Relaxed structures from a DFT study of Li on Ge's site in GeO2 (P3121)

They can include metastable forms and reference structures, such as a clean host or a free molecule. Learned potentials proposed many of the starting structures, and made any amorphous part.

A periodic cell (Ge23LiO48, charge +2, net moment 1 μB), relaxed in HSE06 with forces of up to 0.35 eV/Å left:
72
Lattice="-4.9875 -8.6387 0 -9.9751 0 0 0 0 -11.3487" pbc="T T T"
Ge -11.119 -2.009 -11.297
O -6.695 -0.347 -10.932
O -9.225 -4.785 -10.824
O -4.087 -4.871 -10.683
O -1.7 -0.454 -10.747
O -8.095 -0.181 -10.529
O -8.851 -7.447 -10.068
O -13.152 -7.538 -10.045
O -6.284 -3.11 -10.042
Li -10.801 -7.717 -9.851
O -11.207 -3.047 -9.887
Ge -10.219 -4.394 -9.457
Ge -5.258 -4.393 -9.481
Ge -2.776 -0.055 -9.445
O -11.19 -5.781 -8.979
O -6.257 -5.736 -9.014
O -3.867 -1.313 -8.957
O -11.682 -8.242 -8.089
O -9.205 -4.133 -8.066
O -4.386 -3.923 -8.053
O -6.869 -8.229 -8.027
Ge -6.154 -6.711 -7.582
Ge -3.788 -2.374 -7.572
Ge -11.223 -6.642 -7.443
O -4.541 -6.921 -6.996
O -2.159 -2.595 -7.013
O -9.601 -6.982 -6.918
Ge -8.788 -3.278 -6.652
O -7.122 -2.906 -6.727
O -7.047 -5.961 -6.267
O -12.09 -5.881 -6.178
O -4.654 -1.654 -6.247
O -9.65 -1.886 -6.13
Ge -8.614 -6.323 -5.672
Ge -3.749 -6.196 -5.624
Ge -6.205 -1.97 -5.559
Ge -1.354 -1.91 -5.646
O -9.23 -4.594 -5.333
O -6.893 -0.417 -5.205
O -4.361 -4.658 -5.118
O -1.86 -0.343 -5.132
O -11.425 -3.019 -4.286
O -13.781 -7.252 -4.244
O -8.718 -7.188 -4.192
O -6.255 -2.912 -4.097
Ge -12.779 -8.593 -3.784
Ge -10.302 -4.229 -3.817
Ge -7.751 -8.567 -3.69
Ge -5.259 -4.272 -3.672
O -11.124 -5.685 -3.431
O -6.228 -5.624 -3.179
O -8.822 -1.241 -3.232
O -3.791 -1.238 -3.212
O -9.186 -3.9 -2.555
O -11.685 -8.217 -2.478
O -6.705 -8.23 -2.353
O -4.228 -3.885 -2.329
Ge -11.009 -6.697 -2.004
Ge -8.642 -2.366 -1.922
Ge -6.054 -6.709 -1.831
Ge -3.651 -2.32 -1.847
O -9.383 -6.925 -1.433
O -7.014 -2.633 -1.395
O -4.425 -7.015 -1.301
O -2.028 -2.609 -1.314
O -11.845 -5.997 -0.637
O -9.489 -1.885 -0.495
O -4.531 -1.674 -0.482
O -6.901 -6.076 -0.439
Ge -13.446 -6.318 -0.037
Ge -8.563 -6.289 -0.031
Ge -6.168 -2.014 -0.024

A periodic cell (Ge23LiO48, charge +1), relaxed in HSE06 with forces of up to 0.44 eV/Å left:
72
Lattice="-4.9875 -8.6387 0 -9.9751 0 0 0 0 -11.3487" pbc="T T T"
Ge -1.271 -2.016 -11.329
Ge -8.699 -6.104 -11.223
Ge -6.236 -1.736 -11.161
O -4.328 -4.418 -10.915
O -1.873 -0.431 -10.915
O -9.091 -4.51 -10.699
O -6.582 -0.023 -10.66
O -11.415 -3.091 -9.993
O -8.697 -7.202 -9.86
O -6.254 -2.79 -9.785
Ge -7.731 -8.584 -9.496
O -12.358 -8.397 -9.543
Ge -5.233 -4.154 -9.445
Ge -10.066 -4.025 -9.294
O -11.1 -5.531 -9.102
O -6.169 -5.543 -9.001
O -9.17 -2.235 -8.912
O -3.726 -1.21 -8.854
Li -9.515 -0.405 -8.745
O -11.547 -8.33 -8.379
O -6.433 -8.207 -8.348
O -4.152 -3.877 -8.121
Ge -11.01 -6.666 -7.824
O -9.235 -4.391 -7.712
Ge -6.088 -6.633 -7.643
Ge -3.536 -2.353 -7.555
Ge -8.588 -2.804 -7.363
O -9.5 -7.125 -7.059
O -4.452 -6.969 -7.137
O -1.891 -2.595 -7.06
O -6.904 -2.784 -6.924
O -11.919 -6.129 -6.405
O -6.998 -6.138 -6.27
O -4.403 -1.793 -6.151
O -9.373 -1.819 -6.123
Ge -13.499 -6.368 -5.773
Ge -8.66 -6.345 -5.754
Ge -11.032 -2.019 -5.639
Ge -6.034 -2.029 -5.617
O -4.161 -4.855 -5.13
O -9.076 -4.784 -5.099
O -6.655 -0.5 -5.1
O -1.718 -0.49 -5.146
O -13.663 -7.407 -4.385
O -8.763 -7.41 -4.36
O -11.203 -3.101 -4.29
O -6.096 -3.047 -4.183
Ge -5.24 -4.492 -3.833
Ge -10.124 -4.364 -3.778
Ge -7.684 -0.057 -3.768
Ge -2.795 -0.093 -3.845
O -11.132 -5.722 -3.392
O -6.351 -5.703 -3.329
O -3.831 -1.415 -3.317
O -8.719 -1.345 -3.241
O -6.874 -8.307 -2.406
O -11.774 -8.202 -2.349
O -4.281 -4.049 -2.267
O -9.224 -3.917 -2.35
Ge -6.334 -6.745 -1.915
Ge -11.152 -6.639 -1.913
Ge -8.686 -2.348 -1.814
Ge -3.771 -2.288 -1.83
O -4.651 -6.761 -1.413
O -2.174 -2.677 -1.329
O -9.618 -6.845 -1.162
O -7.089 -2.458 -1.143
Ge -3.833 -5.325 -0.918
O -12.147 -5.702 -0.816
O -7.101 -5.988 -0.569
O -9.654 -1.656 -0.556
O -4.64 -1.568 -0.528

A periodic cell (Ge23LiO48, net moment 1 μB), relaxed in HSE06 with forces of up to 0.15 eV/Å left:
72
Lattice="-4.9875 -8.6387 0 -9.9751 0 0 0 0 -11.3487" pbc="T T T"
Ge -8.589 -6.305 -11.344
O -4.28 -4.332 -11.164
Ge -6.298 -2.154 -11.03
O -9.183 -4.734 -10.894
O -1.833 -0.398 -10.814
O -11.156 -2.972 -9.989
O -7.166 -0.842 -10.034
O -8.793 -7.334 -9.941
O -4.091 -6.399 -9.867
O -6.213 -3.317 -9.79
Ge -5.023 -4.666 -9.532
Ge -10.12 -4.272 -9.508
O -8.351 -1.288 -9.355
Ge -2.796 -0.015 -9.418
Li -13.543 -7.878 -8.873
O -11.107 -5.567 -8.904
O -3.804 -1.331 -8.907
O -6.354 -5.592 -8.789
O -4.043 -4.072 -8.176
O -9.077 -3.808 -8.2
O -6.706 -8.29 -8.09
O -11.824 -8.097 -7.953
Ge -8.364 -2.284 -7.802
Ge -3.57 -2.506 -7.628
Ge -6.115 -6.743 -7.545
Ge -10.991 -6.575 -7.51
O -1.897 -2.642 -7.162
O -4.426 -7.006 -7.1
O -6.824 -2.533 -7.1
O -9.374 -6.916 -7.007
O -9.409 -1.521 -6.595
O -11.934 -6.017 -6.164
O -4.348 -1.886 -6.181
O -6.851 -6.199 -6.068
Ge -10.968 -1.92 -5.867
Ge -13.586 -6.323 -5.694
Ge -6.003 -1.964 -5.681
Ge -8.504 -6.363 -5.59
O -1.717 -0.491 -5.177
O -9.092 -4.803 -5.129
O -4.259 -4.818 -5.138
O -6.578 -0.411 -5.147
O -11.026 -2.983 -4.483
O -13.695 -7.435 -4.365
O -6.285 -3.065 -4.364
O -8.712 -7.46 -4.27
Ge -5.285 -4.365 -3.798
Ge -10.152 -4.325 -3.838
Ge -2.689 -0.132 -3.762
Ge -7.623 -0.031 -3.797
O -6.313 -5.658 -3.26
O -11.211 -5.606 -3.311
O -8.591 -1.388 -3.326
O -3.815 -1.302 -3.154
O -6.631 -8.307 -2.441
O -11.714 -8.194 -2.389
O -9.276 -3.901 -2.399
O -4.379 -3.863 -2.411
Ge -6.091 -6.743 -1.908
Ge -11.081 -6.647 -1.913
Ge -8.666 -2.361 -1.881
Ge -3.893 -2.334 -1.732
O -9.454 -6.927 -1.371
O -4.422 -6.841 -1.43
O -2.247 -2.623 -1.25
O -7.148 -2.66 -1.118
O -9.658 -1.587 -0.692
O -6.937 -6.154 -0.5
O -11.926 -6.006 -0.53
O -4.82 -1.562 -0.444
Ge -3.647 -5.935 -0.143
Ge -1.241 -1.925 -0.032

A periodic cell (Ge23LiO48, charge -1), relaxed in HSE06 with forces of up to 0.19 eV/Å left:
72
Lattice="-4.9875 -8.6387 0 -9.9751 0 0 0 0 -11.3487" pbc="T T T"
Ge -8.589 -6.282 -11.318
O -4.28 -4.316 -11.156
Ge -6.333 -2.203 -11.079
O -9.171 -4.726 -10.828
O -1.803 -0.417 -10.791
O -7.272 -0.892 -10.204
O -11.171 -3.018 -9.977
O -8.766 -7.345 -9.948
O -4.097 -6.404 -9.88
O -6.226 -3.331 -9.809
Ge -5.026 -4.671 -9.526
Ge -10.131 -4.305 -9.423
O -8.405 -1.345 -9.443
Ge -2.773 -0.012 -9.402
Li -13.279 -7.908 -9.003
O -11.092 -5.603 -8.851
O -3.783 -1.338 -8.926
O -6.346 -5.601 -8.78
O -4.056 -4.06 -8.174
O -9.083 -3.747 -8.157
O -6.7 -8.284 -8.066
O -11.881 -8.177 -7.886
Ge -8.352 -2.208 -7.819
Ge -3.568 -2.496 -7.635
Ge -11.083 -6.763 -7.512
Ge -6.1 -6.736 -7.513
O -1.891 -2.609 -7.178
O -4.432 -6.958 -7.059
O -6.83 -2.516 -7.095
O -9.399 -6.948 -7.013
O -9.4 -1.481 -6.582
O -11.887 -5.92 -6.152
O -4.338 -1.881 -6.184
O -6.884 -6.191 -6.063
Ge -10.957 -1.905 -5.879
Ge -13.512 -6.305 -5.701
Ge -5.999 -1.931 -5.691
Ge -8.549 -6.371 -5.627
O -1.706 -0.483 -5.167
O -9.081 -4.801 -5.119
O -4.24 -4.818 -5.124
O -6.496 -0.401 -5.047
O -11.039 -2.98 -4.501
O -13.66 -7.423 -4.362
O -6.275 -3.057 -4.385
O -8.713 -7.441 -4.261
Ge -10.183 -4.341 -3.87
Ge -5.282 -4.358 -3.817
Ge -2.689 -0.109 -3.767
Ge -7.614 -0.021 -3.77
O -11.227 -5.626 -3.319
O -6.327 -5.631 -3.255
O -8.596 -1.381 -3.319
O -3.796 -1.299 -3.155
O -6.638 -8.284 -2.436
O -9.34 -3.906 -2.411
O -4.374 -3.86 -2.421
O -11.738 -8.185 -2.333
Ge -6.101 -6.718 -1.91
Ge -11.083 -6.635 -1.9
Ge -8.684 -2.387 -1.898
Ge -3.888 -2.335 -1.738
O -9.457 -6.897 -1.353
O -4.428 -6.809 -1.441
O -7.16 -2.748 -1.173
O -2.25 -2.616 -1.234
O -9.664 -1.613 -0.7
O -6.94 -6.132 -0.498
O -11.931 -5.965 -0.535
O -4.86 -1.578 -0.48
Ge -3.65 -5.916 -0.144
Ge -1.231 -1.956 0.001

A periodic cell (Ge23LiO48, charge -3), relaxed in HSE06:
72
Lattice="-4.9875 -8.6387 0 -9.9751 0 0 0 0 -11.3487" pbc="T T T"
Ge -11.023 -2.054 -11.259
Ge -3.696 -6.292 -11.198
O -6.737 -0.175 -11.019
O -4.286 -4.626 -10.929
O -9.246 -4.785 -10.765
O -1.671 -0.491 -10.826
O -8.632 -7.359 -9.994
O -11.307 -3.188 -9.974
O -6.256 -2.872 -10.028
O -14.027 -7.201 -9.858
Ge -5.258 -4.199 -9.561
Li -7.876 -0.006 -9.458
Ge -2.613 -0.001 -9.458
Ge -10.245 -4.441 -9.354
O -9.039 -1.446 -9.058
O -11.244 -5.768 -8.892
O -6.321 -5.453 -8.944
O -3.641 -1.285 -8.925
O -6.665 -8.148 -8.087
O -4.265 -3.854 -8.146
O -9.278 -4.016 -7.981
O -11.733 -8.464 -7.9
Ge -6.043 -6.584 -7.654
Ge -8.686 -2.351 -7.714
Ge -11.145 -6.949 -7.567
Ge -3.63 -2.356 -7.565
O -9.433 -6.959 -7.07
O -4.444 -6.808 -7.053
O -7.058 -2.68 -7.081
O -2.023 -2.647 -6.973
O -11.883 -6.084 -6.164
O -6.934 -6.033 -6.235
O -9.432 -1.821 -6.165
O -4.529 -1.698 -6.228
Ge -6.205 -1.917 -5.799
Ge -8.581 -6.283 -5.743
Ge -13.53 -6.244 -5.682
Ge -11.055 -2.019 -5.648
O -9.202 -4.786 -5.113
O -4.15 -4.696 -5.145
O -1.697 -0.474 -5.132
O -6.751 -0.419 -5.119
O -6.239 -2.991 -4.394
O -13.773 -7.339 -4.332
O -8.679 -7.344 -4.346
O -11.209 -3.077 -4.265
Ge -12.755 -8.636 -3.783
Ge -7.675 -8.635 -3.785
Ge -5.197 -4.245 -3.823
Ge -10.188 -4.387 -3.741
O -6.215 -5.556 -3.298
O -11.227 -5.642 -3.168
O -8.784 -1.293 -3.232
O -3.686 -1.291 -3.221
O -11.732 -8.217 -2.452
O -4.204 -3.849 -2.456
O -6.683 -8.159 -2.439
O -9.134 -3.937 -2.426
Ge -6.062 -6.617 -1.918
Ge -8.537 -2.392 -1.885
Ge -11.19 -6.721 -1.766
Ge -3.583 -2.352 -1.826
O -4.44 -6.82 -1.4
O -6.889 -2.555 -1.407
O -9.513 -6.937 -1.339
O -1.935 -2.6 -1.334
O -7.007 -5.994 -0.591
O -12.043 -5.962 -0.481
O -9.423 -1.835 -0.508
O -4.437 -1.684 -0.495
Ge -8.614 -6.283 -0.001
Ge -6.15 -1.691 -0.004

A periodic cell (Ge23LiO48, charge +3), relaxed in DD-RSH-CAM with forces of up to 0.31 eV/Å left:
72
Lattice="-4.9875 -8.6387 0 -9.9751 0 0 0 0 -11.3487" pbc="T T T"
Ge -8.733 -6.323 -11.318
Ge -11.079 -1.987 -11.283
O -9.325 -4.827 -10.76
O -4.107 -4.557 -10.835
O -1.727 -0.459 -10.818
O -6.706 -0.49 -10.704
O -6.326 -3.129 -10.061
O -8.799 -7.476 -10.015
O -11.075 -2.924 -9.847
O -7.752 -0.588 -9.758
Ge -5.22 -4.333 -9.539
Li -5.284 -0.005 -9.465
Ge -2.646 -0.005 -9.46
Ge -10.21 -4.32 -9.383
O -12.744 -8.083 -9.146
O -6.083 -5.731 -9.076
O -11.311 -5.529 -8.863
O -3.811 -1.175 -8.908
O -11.686 -8.167 -8.213
O -4.34 -3.823 -8.162
O -6.719 -8.19 -8.099
O -9.098 -4.092 -8.087
Ge -6.091 -6.664 -7.637
Ge -3.746 -2.327 -7.604
Ge -11.247 -6.586 -7.53
O -2.145 -2.564 -7.054
O -9.649 -6.963 -7.013
O -4.529 -6.833 -6.987
Ge -8.7 -3.353 -6.63
O -7.054 -2.999 -6.536
O -7.095 -5.997 -6.395
O -4.64 -1.664 -6.299
O -12.074 -6.01 -6.166
O -9.61 -2.015 -6.126
Ge -8.63 -6.392 -5.776
Ge -1.297 -2.021 -5.679
Ge -3.703 -6.258 -5.609
Ge -6.119 -1.968 -5.511
O -9.167 -4.679 -5.367
O -6.849 -0.472 -5.137
O -1.774 -0.48 -5.132
O -4.266 -4.754 -4.987
O -8.658 -7.321 -4.352
O -11.382 -3.175 -4.391
O -13.787 -7.338 -4.287
O -5.958 -2.817 -4.013
Ge -10.239 -4.334 -3.901
Ge -7.81 -0.006 -3.786
Ge -2.718 -0.006 -3.786
Ge -5.251 -4.316 -3.673
O -10.94 -5.836 -3.563
O -8.798 -1.312 -3.285
O -6.39 -5.478 -3.183
O -3.674 -1.326 -3.219
O -9.256 -3.895 -2.586
O -11.836 -8.177 -2.436
O -6.758 -8.172 -2.441
O -4.181 -3.97 -2.206
Ge -11.104 -6.682 -2.064
Ge -8.691 -2.393 -1.963
Ge -6.281 -6.631 -1.893
Ge -3.645 -2.256 -1.796
O -4.619 -6.637 -1.442
O -7.087 -2.644 -1.407
O -9.628 -6.989 -1.273
O -2.109 -2.65 -1.178
O -12.039 -5.647 -1.042
Ge -3.711 -5.296 -0.944
O -9.516 -1.82 -0.583
O -4.665 -1.687 -0.559
O -7.132 -6.088 -0.52
Ge -6.262 -2.069 -0.042

A periodic cell (Ge23LiO48, charge +1), relaxed in DD-RSH-CAM with forces of up to 0.14 eV/Å left:
72
Lattice="-4.9875 -8.6387 0 -9.9751 0 0 0 0 -11.3487" pbc="T T T"
Ge -1.297 -2.083 -11.319
Ge -8.7 -6.116 -11.21
Ge -6.232 -1.73 -11.143
O -4.361 -4.46 -10.923
O -1.881 -0.523 -10.883
O -9.066 -4.555 -10.638
O -6.512 -0.054 -10.612
O -11.363 -3.139 -9.989
O -8.623 -7.223 -9.888
O -6.214 -2.797 -9.809
Ge -7.691 -8.591 -9.497
O -12.298 -8.41 -9.527
Ge -5.213 -4.147 -9.46
Ge -10.048 -4.062 -9.276
O -11.049 -5.55 -9.078
O -6.129 -5.506 -8.964
O -9.152 -2.248 -8.912
Li -9.551 -0.458 -8.852
O -3.671 -1.169 -8.801
O -11.528 -8.306 -8.39
O -6.39 -8.164 -8.408
O -4.143 -3.82 -8.166
Ge -11.021 -6.671 -7.814
Ge -6.077 -6.624 -7.661
O -9.271 -4.352 -7.694
Ge -3.549 -2.335 -7.547
Ge -8.614 -2.784 -7.368
O -4.487 -6.921 -7.09
O -9.534 -7.088 -7.045
O -1.941 -2.582 -7.009
O -6.962 -2.756 -6.893
O -11.964 -6.161 -6.44
O -7.031 -6.187 -6.323
O -4.456 -1.809 -6.186
O -9.418 -1.847 -6.143
Ge -13.509 -6.368 -5.763
Ge -8.655 -6.368 -5.764
Ge -11.04 -2.047 -5.626
Ge -6.057 -2.027 -5.626
O -4.146 -4.889 -5.074
O -9.046 -4.836 -5.086
O -1.71 -0.551 -5.092
O -6.66 -0.534 -5.059
O -8.733 -7.458 -4.42
O -13.617 -7.417 -4.408
O -11.137 -3.138 -4.309
O -6.045 -3.046 -4.22
Ge -5.236 -4.48 -3.831
Ge -10.065 -4.372 -3.786
Ge -2.783 -0.096 -3.841
Ge -7.665 -0.04 -3.757
O -11.04 -5.71 -3.36
O -6.356 -5.652 -3.328
O -3.778 -1.407 -3.283
O -8.684 -1.296 -3.196
O -6.9 -8.236 -2.434
O -11.776 -8.141 -2.37
O -9.164 -3.871 -2.404
O -4.315 -4.021 -2.269
Ge -6.359 -6.699 -1.944
Ge -11.166 -6.609 -1.905
Ge -8.691 -2.325 -1.817
Ge -3.788 -2.287 -1.83
O -4.701 -6.687 -1.447
O -2.249 -2.725 -1.263
O -9.692 -6.805 -1.085
O -7.143 -2.383 -1.087
Ge -3.867 -5.286 -0.953
O -12.209 -5.686 -0.886
O -7.154 -5.998 -0.615
O -9.728 -1.724 -0.603
O -4.68 -1.598 -0.559

A periodic cell (Ge23LiO48, net moment 1 μB), relaxed in DD-RSH-CAM with forces of up to 0.28 eV/Å left:
72
Lattice="-4.9875 -8.6387 0 -9.9751 0 0 0 0 -11.3487" pbc="T T T"
Ge -8.603 -6.324 -11.344
O -4.307 -4.365 -11.168
Ge -6.322 -2.185 -11.024
O -9.196 -4.788 -10.866
O -1.824 -0.445 -10.777
O -8.743 -7.353 -9.965
O -11.126 -3.003 -10.02
O -7.144 -0.888 -10.034
O -4.06 -6.377 -9.881
O -6.186 -3.341 -9.809
Ge -5.001 -4.653 -9.538
Ge -10.104 -4.272 -9.509
Ge -2.77 -0.009 -9.414
O -8.314 -1.266 -9.339
Li -13.517 -7.861 -8.922
O -3.76 -1.299 -8.876
O -6.28 -5.584 -8.769
O -11.06 -5.533 -8.848
O -4.027 -4.024 -8.227
O -9.066 -3.76 -8.246
O -6.698 -8.24 -8.114
O -11.844 -8.005 -7.919
Ge -8.382 -2.258 -7.822
Ge -3.575 -2.491 -7.639
Ge -6.094 -6.733 -7.544
Ge -10.998 -6.517 -7.465
O -4.434 -6.974 -7.073
O -1.934 -2.615 -7.144
O -6.88 -2.491 -7.084
O -9.413 -6.886 -6.959
O -9.456 -1.524 -6.657
O -11.969 -5.987 -6.155
O -4.395 -1.927 -6.223
O -6.87 -6.233 -6.099
Ge -10.966 -1.936 -5.885
Ge -13.592 -6.328 -5.679
Ge -6.019 -1.987 -5.692
Ge -8.488 -6.396 -5.585
O -9.052 -4.868 -5.077
O -4.275 -4.866 -5.092
O -1.719 -0.564 -5.14
O -6.575 -0.468 -5.115
O -10.938 -3.023 -4.552
O -13.646 -7.467 -4.401
O -6.263 -3.1 -4.41
O -8.66 -7.505 -4.301
Ge -5.292 -4.368 -3.795
Ge -10.11 -4.333 -3.843
Ge -2.669 -0.152 -3.753
Ge -7.598 -0.035 -3.796
O -11.165 -5.572 -3.282
O -8.54 -1.363 -3.276
O -6.289 -5.649 -3.237
O -3.777 -1.287 -3.109
O -6.625 -8.276 -2.471
O -11.703 -8.136 -2.433
O -9.265 -3.857 -2.431
O -4.42 -3.815 -2.431
Ge -6.109 -6.739 -1.912
Ge -11.092 -6.621 -1.916
Ge -8.682 -2.348 -1.873
Ge -3.917 -2.331 -1.726
O -4.472 -6.819 -1.4
O -9.504 -6.906 -1.336
O -2.311 -2.612 -1.195
O -7.217 -2.655 -1.064
O -9.725 -1.621 -0.734
O -11.976 -6.01 -0.574
O -6.985 -6.19 -0.536
O -4.877 -1.614 -0.466
Ge -3.663 -5.936 -0.152
Ge -1.264 -1.948 -0.025

A periodic cell (Ge23LiO48, charge -1), relaxed in DD-RSH-CAM with forces of up to 0.12 eV/Å left:
72
Lattice="-4.9875 -8.6387 0 -9.9751 0 0 0 0 -11.3487" pbc="T T T"
Ge -8.601 -6.298 -11.321
Ge -1.249 -1.979 -11.336
O -4.317 -4.35 -11.167
Ge -6.346 -2.217 -11.058
O -9.183 -4.779 -10.8
O -1.783 -0.463 -10.747
O -7.245 -0.922 -10.173
O -8.716 -7.367 -9.979
O -11.14 -3.052 -10.004
O -4.061 -6.378 -9.886
O -6.189 -3.341 -9.816
Ge -5.003 -4.662 -9.533
Ge -10.116 -4.308 -9.425
O -8.371 -1.329 -9.422
Ge -2.747 -0.008 -9.4
Li -13.254 -7.891 -9.034
O -3.739 -1.309 -8.9
O -11.051 -5.573 -8.802
O -6.278 -5.589 -8.765
O -4.035 -4.016 -8.23
O -9.074 -3.708 -8.205
O -6.701 -8.231 -8.088
O -11.907 -8.116 -7.892
Ge -8.375 -2.189 -7.834
Ge -3.573 -2.483 -7.649
Ge -11.1 -6.733 -7.498
Ge -6.092 -6.721 -7.514
O -1.93 -2.582 -7.158
O -6.886 -2.476 -7.082
O -9.451 -6.937 -6.973
O -4.46 -6.925 -7.019
O -9.449 -1.494 -6.639
O -11.92 -5.93 -6.16
O -4.386 -1.924 -6.229
O -6.922 -6.218 -6.103
Ge -10.962 -1.918 -5.893
Ge -13.516 -6.316 -5.688
Ge -6.015 -1.958 -5.708
Ge -8.552 -6.405 -5.63
O -9.057 -4.868 -5.075
O -4.23 -4.867 -5.067
O -1.713 -0.55 -5.133
O -6.501 -0.466 -5.027
O -10.956 -3.012 -4.562
O -13.607 -7.453 -4.391
O -6.249 -3.099 -4.438
O -8.672 -7.484 -4.297
Ge -10.142 -4.342 -3.874
Ge -5.276 -4.357 -3.812
Ge -2.671 -0.12 -3.761
Ge -7.584 -0.026 -3.772
O -11.185 -5.582 -3.289
O -8.54 -1.352 -3.259
O -6.289 -5.616 -3.232
O -3.754 -1.274 -3.102
O -6.631 -8.243 -2.473
O -11.714 -8.13 -2.384
O -9.316 -3.861 -2.448
O -4.414 -3.8 -2.438
Ge -6.112 -6.707 -1.914
Ge -11.095 -6.605 -1.906
Ge -8.692 -2.373 -1.884
Ge -3.91 -2.321 -1.727
O -4.475 -6.792 -1.405
O -9.506 -6.867 -1.321
O -2.313 -2.602 -1.172
O -7.218 -2.729 -1.105
O -9.723 -1.654 -0.731
O -11.984 -5.971 -0.58
O -6.988 -6.162 -0.538
O -4.908 -1.617 -0.492
Ge -3.668 -5.918 -0.148

A periodic cell (Ge23LiO48, charge -2, net moment 1 μB), relaxed in DD-RSH-CAM:
72
Lattice="-4.9875 -8.6387 0 -9.9751 0 0 0 0 -11.3487" pbc="T T T"
Ge -3.72 -6.266 -11.263
Ge -11.059 -2.064 -11.256
O -4.322 -4.648 -10.929
O -6.763 -0.396 -10.911
O -1.711 -0.54 -10.797
O -9.212 -4.805 -10.729
O -8.65 -7.408 -10.073
O -11.259 -3.209 -10.003
O -6.197 -2.965 -9.997
O -13.975 -7.171 -9.923
Ge -5.206 -4.29 -9.51
Ge -2.654 -0.012 -9.471
Ge -10.215 -4.431 -9.357
Li -13.063 -8.601 -9.284
O -8.996 -1.511 -9.06
O -11.19 -5.752 -8.912
O -6.271 -5.49 -8.896
O -3.655 -1.291 -8.93
O -4.228 -3.854 -8.16
O -6.729 -8.131 -8.124
O -11.717 -8.418 -8.021
O -9.298 -3.999 -7.98
Ge -8.7 -2.372 -7.689
Ge -11.154 -6.921 -7.613
Ge -6.104 -6.619 -7.613
Ge -3.643 -2.352 -7.584
O -9.492 -6.945 -7.055
O -4.534 -6.869 -7.002
O -7.099 -2.646 -7.044
O -2.058 -2.595 -6.983
O -11.953 -6.121 -6.25
O -7.01 -6.059 -6.251
O -4.568 -1.743 -6.277
O -9.486 -1.815 -6.21
Ge -6.203 -1.948 -5.784
Ge -13.554 -6.295 -5.705
Ge -8.631 -6.305 -5.743
Ge -11.085 -1.996 -5.681
O -9.235 -4.828 -5.112
O -4.165 -4.779 -5.136
O -6.717 -0.469 -5.082
O -1.719 -0.487 -5.128
O -13.7 -7.367 -4.355
O -8.683 -7.369 -4.377
O -6.196 -3.025 -4.42
O -11.196 -3.058 -4.322
Ge -12.708 -8.637 -3.781
Ge -7.673 -8.622 -3.805
Ge -10.212 -4.359 -3.795
Ge -5.187 -4.278 -3.85
O -6.204 -5.54 -3.284
O -11.237 -5.6 -3.212
O -8.721 -1.279 -3.227
O -3.647 -1.266 -3.205
O -6.705 -8.117 -2.481
O -9.209 -3.892 -2.472
O -4.229 -3.813 -2.499
O -11.769 -8.163 -2.417
Ge -6.102 -6.605 -1.935
Ge -8.633 -2.381 -1.912
Ge -3.579 -2.358 -1.876
Ge -11.2 -6.645 -1.838
O -4.503 -6.787 -1.4
O -7.013 -2.566 -1.369
O -9.574 -6.87 -1.327
O -1.995 -2.61 -1.29
O -7.057 -6.012 -0.63
O -9.502 -1.804 -0.567
O -4.517 -1.729 -0.581
O -12.081 -6.009 -0.534
Ge -8.634 -6.28 -0.013
Ge -6.121 -1.968 -0.026

A periodic cell (Ge23LiO48, charge -3), relaxed in DD-RSH-CAM:
72
Lattice="-4.9875 -8.6387 0 -9.9751 0 0 0 0 -11.3487" pbc="T T T"
Ge -8.621 -6.304 -11.347
Ge -11.039 -2.089 -11.261
Ge -3.705 -6.293 -11.204
O -6.766 -0.215 -11.031
O -4.286 -4.653 -10.91
O -1.656 -0.55 -10.792
O -9.25 -4.845 -10.729
O -6.209 -2.88 -10.064
O -8.567 -7.387 -10.03
O -11.261 -3.218 -9.99
O -14 -7.192 -9.869
Ge -5.238 -4.19 -9.567
Li -7.893 -0.002 -9.457
Ge -2.569 0 -9.458
Ge -10.225 -4.448 -9.348
O -9.01 -1.449 -9.045
O -11.197 -5.758 -8.854
O -6.274 -5.421 -8.927
O -3.578 -1.254 -8.887
O -4.266 -3.794 -8.184
O -6.645 -8.088 -8.124
O -9.276 -3.986 -8.004
O -11.758 -8.423 -7.887
Ge -6.054 -6.549 -7.654
Ge -8.693 -2.348 -7.709
Ge -11.155 -6.93 -7.555
Ge -3.635 -2.335 -7.568
O -7.094 -2.641 -7.063
O -9.477 -6.95 -7.034
O -4.489 -6.747 -7.019
O -2.07 -2.635 -6.934
O -6.987 -6.038 -6.281
O -4.566 -1.708 -6.271
O -11.918 -6.098 -6.182
O -9.478 -1.857 -6.199
Ge -6.21 -1.927 -5.803
Ge -13.535 -6.255 -5.679
Ge -8.592 -6.305 -5.741
Ge -11.067 -2.049 -5.647
O -9.217 -4.85 -5.086
O -4.136 -4.743 -5.094
O -6.753 -0.473 -5.086
O -1.681 -0.532 -5.095
O -13.734 -7.366 -4.366
O -8.619 -7.376 -4.383
O -6.197 -3.017 -4.446
O -11.17 -3.113 -4.293
Ge -12.74 -8.637 -3.783
Ge -7.638 -8.637 -3.784
Ge -5.181 -4.24 -3.826
Ge -10.17 -4.396 -3.739
O -6.178 -5.524 -3.272
O -8.746 -1.268 -3.198
O -3.63 -1.261 -3.186
O -11.184 -5.618 -3.116
O -11.736 -8.165 -2.484
O -6.667 -8.104 -2.475
O -9.121 -3.893 -2.476
O -4.225 -3.788 -2.481
Ge -6.077 -6.59 -1.919
Ge -8.544 -2.381 -1.888
Ge -11.196 -6.712 -1.761
Ge -3.601 -2.332 -1.827
O -4.489 -6.785 -1.366
O -6.927 -2.541 -1.386
O -9.551 -6.929 -1.296
O -1.995 -2.599 -1.288
O -7.055 -6.005 -0.632
O -12.081 -6.002 -0.5
O -9.473 -1.895 -0.545
O -4.486 -1.689 -0.532
Ge -6.164 -1.708 -0.013
